First-principles data

With EAM (force field), we obtain for the (110) surface of tetragonal ordered Zr0.5Ti0.5Cu (P4/mmm, no. 123) (8.9 Å film) a surface energy σ of 1.86 J m-2.
Calculations on Ti4CrFe2Ni (R3m) with r²SCAN yield a density of electronic states g(E) within roughly 0.4 eV on either side of the Fermi level of 0.723 states/eV per atom.
Calculations on the Ti_{i}⁰ defect in tetragonal titanium antimonide (TiSb2) (I4/mcm, no. 140) (24-atom cell, Ti-rich) with LDA (remark: doubtful: it includes the strain energy of another functional's geometry) yield an energy of formation of 2.16 eV.
Calculations on the (110) surface of tetragonal lithium copper oxide (LiCuO) (I4/mmm, no. 139) (18.1 Å film) with RPBE (remark: doubtful: it includes the strain energy of another functional's geometry) yield a surface energy σ of 0.32 J m-2.
With PBEsol, we obtain for trigonal HfPtSe3Te (P3m1, no. 156) (under -1% of biaxial strain in the (0001) plane) a density of electronic states g(E) within roughly 0.4 eV on either side of the Fermi level of 0.234 states/eV per atom.
Calculations on MnFePdNi3Pt2 (Amm2) with PBE yield a net spin moment of 1.22 Bohr magnetons per atom.
With r²SCAN, we obtain for the Vac_{In}⁰ defect in orthorhombic indium gallium aluminum phosphide (InGaAlP3) (Imm2, no. 44) (30-atom cell) a total spin moment per cell of 1.074 μ_B and a largest atomic spin magnetic moment of 0.156 μ_B.
With PET-OMat-S (machine-learned potential), we obtain for Cd2HgSe2S (P3m1) a mean atomic volume of 28.9 Å³ per atom.
Calculations on the Li_{Pt} defect in rhombohedral magnesium platinum oxide (MgPtO2) (R-3m, no. 166) (1 in 7) with MACE-MPA-0 (machine-learned potential) yield a substitution energy of -0.64 eV.
With PBEsol, we obtain for trigonal CNNbZr (P3m1, no. 156) a density of electronic states g(E) within roughly 0.4 eV on either side of the Fermi level of 0.235 states/eV per atom.
With PET-MAD-S 1.6 (machine-learned potential), we obtain for orthorhombic titanium vanadium nitride (Ti4VN5) (Immm, no. 71) a Hill shear modulus of 146.4 GPa, a Hill Young's modulus EH of 371.0 GPa, an isotropic Poisson ratio (VRH) of 0.267, a longitudinal wave speed cL in a polycrystal of 9.111 km s⁻¹, a S-wave velocity of the polycrystalline material of 5.138 km s⁻¹ and a ΘD (elastic) of 807.6 K.
Calculations on monoclinic ordered Al0.25Ga0.75N (Cm, no. 8) with LDA yield a me* of 0.21 m_e.
With MACE-MPA-0 (machine-learned potential), we obtain for the (110) surface of rock-salt SbSn (Fm-3m, no. 225) (17.2 Å film) a surface energy σ of 0.29 J m-2.
With PBE, we obtain for tetragonal intermetallic NiCuAl2 (P4/mmm, no. 123) a density of electronic states g(E) within roughly 0.4 eV on either side of the Fermi level of 0.240 states/eV per atom.
Calculations on TaVO5 (P2/m) with r²SCAN yield a formation enthalpy of -2.69 eV atom⁻¹.
Experiment gives GeS0.5Se0.5 (alloy, Pnma) an ionisation energy of 5.6 eV (XPS). Calculations on a 2D sheet of monoclinic ordered GeS0.5Se0.5 (P21/m, no. 11) (2 layers) with rVV10 yield an ionisation energy of 4.94 eV.
Calculations on orthorhombic hafnium molybdenum silicide (HfMoSi) (Pnma, no. 62) with PBE yield a lattice parameter a of 6.956 Å, a lattice constant b of 3.502 Å, a lattice parameter c of 8.203 Å, a theoretical density of 10.06 g/cc, an average nearest-neighbor distance of 2.590 Å and a minimum interatomic distance of 2.515 Å.
Experimentally, Cd (P63/mmc) has a volume of 21.59 Å³/atom (diffraction). With MACE-MPA-0 (machine-learned potential), we obtain for fcc Cd a mean atomic volume of 22.6 Å³ per atom.
With PBE, we obtain for the Mo_{i}⁰ defect in trigonal MoS4Te4W3 (P3m1, no. 156) (36-atom cell, from the pure elements) (remark: doubtful: it includes the strain energy of another functional's geometry) an energy of formation of 2.52 eV.
Calculations on the (11-20) surface of rhombohedral intermetallic AlCu (R-3m, no. 166) (8.3 Å film) with PBEsol (remark: doubtful: it includes the strain energy of another functional's geometry) yield a surface energy σ of 1.37 J m-2.
With PBEsol, we obtain for trigonal HgMg3S2Se2 (P3m1, no. 156) a formation enthalpy of -1.01 eV atom⁻¹.
With PBE, we obtain for the (010) surface of orthorhombic CHfN2Zr2 (Imm2, no. 44) (9.2 Å film) an average nearest-neighbor distance of 2.210 Å, a film thickness measured between the outermost atomic centers of 6.991 Å and a minimum interatomic distance of 2.100 Å.
With r²SCAN, we obtain for the Vac_{In}⁰ defect in orthorhombic yttrium scandium indium nitride (Y3ScIn2N6) (Pmmm, no. 47) (24-atom cell) an average outward displacement of the defect's nearest neighbors of 0.252 Å and a maximum atomic displacement in the host lattice of 0.331 Å.
With PBEsol, we obtain for the (11-20) surface of trigonal ordered Mg0.25Zn0.75O (P3m1, no. 156) (4.9 Å film) an ionisation energy of 5.84 eV.
With PBE0, we obtain for monoclinic yttrium scandium indium nitride (YSc4In2N7) (Cm, no. 8) a calculated largest energy gap near the Fermi level of 2.656 eV and a calculated electronic gap between occupied and empty levels of 2.656 eV.
With revPBE, we obtain for orthorhombic platinum palladium silicide (PtPdSi2) (Pmc21, no. 26) a density of electronic states g(E) within roughly 0.2 eV on either side of the Fermi level of 0.246 states/eV per atom.
With PET-OMAD-S (machine-learned potential), we obtain for the (100) surface of orthorhombic ordered PdGe0.5Si0.5 (Pmn21, no. 31) (6.9 Å film) a surface energy σ of 1.38 J m-2.
Calculations on the Bi_{S} defect in hexagonal MoNbS2Se2 (P-6m2, no. 187) (5.56% Bi) with PBE+D3(BJ) yield a density of electronic states g(E) within roughly 0.4 eV on either side of the Fermi level of 0.420 states/eV per atom.
With WC, we obtain for the (100) surface of Si2CGe (Pmn21) (8.6 Å film) an ionisation energy of 4.74 eV.
Experiment gives Cu2O (Pn-3m) an electron affinity of 3.1 eV (approximate value). With vdW-DF2, we obtain for the (111) surface of cuprite (Cu2O) (9.8 Å film) an electron affinity χ of 4.79 eV.
Calculations on the Au_{Ni} defect (site 1 of 2) in tetragonal intermetallic Ni3Fe (I4/mmm, no. 139) (1 in 24) with r2SCAN+rVV10 (remark: doubtful: it includes the strain energy of another functional's geometry) yield a substitution energy of 0.71 eV.
Calculations on orthorhombic ordered W0.5Mo0.5N (Pnnm, no. 58) with PET-MAD-S 1.6 (machine-learned potential) yield a Hill shear modulus of 178.2 GPa and a Hill Young's modulus EH of 452.4 GPa.